compound; symmetry; case; method; remark; result; expt.
CuAlBr4; I-4; -; DFT-PBEsol; without LO-TO splitting; ω_max(Γ) 378 cm-1; -
tetragonal Cu2HfY; P4/mmm, No. 123; -; DFT-PBEsol; -; E_form -0.15 eV/atom; -
orthorhombic MnP; Cmcm, No. 63; -; SevenNet-l3i5 (machine-learned potential); doubtful: it relaxed to a cell whose proportions differ from the given one's by over 8%; volume 11.6 Å3/atom; MnP (Pnma): volume 12.34 Å³/atom (diffraction)
tetragonal Ag3BaSc2; P4/mmm, No. 123; -; DFT-HSE06; -; E_form -0.20 eV/atom; -
rhombohedral Al2KNbO6; R3, No. 146; -; r²SCAN+D3(BJ); doubtful; directionally averaged hole effective mass (harmonic mean) 3.559 m_0; -
tetragonal CdNaS4SnTl; I-4, No. 82; -; DFT-r2SCAN; -; electron band mass 0.56 m_0; -
monoclinic GaInSe3; Cc, No. 9; -; DFT-PBEsol; doubtful; ε(0) 13.2; -
β-O7Si2Y2; C2/m, No. 12; +2% biaxial strain in the (001) plane, other dimensions held; HSE06+BSE; -; n_BSE(589 nm) 1.849; unstrained O7Si2Y2 (phase not stated): refractive index 1.731 (at 589 nm, least principal value)
hexagonal BiBrSe; P63mc, No. 186; +2.25% biaxial strain in the (0001) plane; DFT (LDA); -; lowest q = 0 optical phonon frequency ν_opt (minus sign if imaginary) 23.14 cm-1; -
trigonal Ge2Te3; P-31m, No. 162; -; sX-LDA; -; DOS within ~0.4 eV of EF 0.348 states/eV per atom; -
orthorhombic AgBaLaS3; Cmcm, No. 63; +3% uniaxial strain along [001]; vdW-DF-C09; -; calculated Eg 1.70 eV; -
cubic CsN2V; Fd-3m, No. 227; -; DFT-HSE06; -; "ρ 4.971 g/cm3; mean nearest-neighbor separation 2.201 Å; cell length a 8.272 Å; average distance between Cs and its 20 nearest neighbours 3.491 Å"; -